MgIr₂Ge₂ (Pmmn, no. 59) by DFT (PBEsol) => average volume per atom 16.2 Å^3/atom
NaTbTe2 (R-3m) by MACE-MPA-0 (machine-learned potential) => average volume per atom 32.6 Å^3/atom
HfTaCoSi₂ (I4̄m2, no. 119) by DFT (PBEsol) => average volume per atom 15.3 Å^3/atom
Sn2LaPt (Cmcm) by BEEF-vdW => average volume per atom 25.2 Å^3/atom
AgLiCdSiS4 (I-4) by r2SCAN meta-GGA => average volume per atom 21.3 Å^3/atom
Hf₆AlGaN (P3m1, no. 156) by PET-OMat-S (machine-learned potential) => average volume per atom 18.4 Å^3/atom
AuAg2Bi4 (C2/m) by DFT (PBEsol) => average volume per atom 25.4 Å^3/atom
LaPt₄ZnGa₂ (R3̄m, no. 166) by r2SCAN meta-GGA => average volume per atom 17.7 Å^3/atom
Zn₂InSn₂ (I4/mmm, no. 139) by r2SCAN-L => average volume per atom 24.2 Å^3/atom
γ-MgH₂, -0.8% uniaxial strain along [010] by MACE-MPA-0 (machine-learned potential) => average volume per atom 10.0 Å^3/atom; vs experimental value: unstrained MgH2 (P42/mnm): volume = 10.27 Å³/atom (diffraction)
Sr₂FeTaO₆ (P4/mmm, no. 123) by r2SCAN meta-GGA => average volume per atom 12.7 Å^3/atom; vs experimental value: Sr2FeTaO6 (P21/c): volume = 12.57 Å³/atom (diffraction)
LaCuO3 (R-3c), -0.5% biaxial strain in the (0001) plane by DFT (PBEsol) => average volume per atom 11.2 Å^3/atom; vs experimental value: unstrained LaCuO3 (R-3c): volume = 11.54 Å³/atom (diffraction)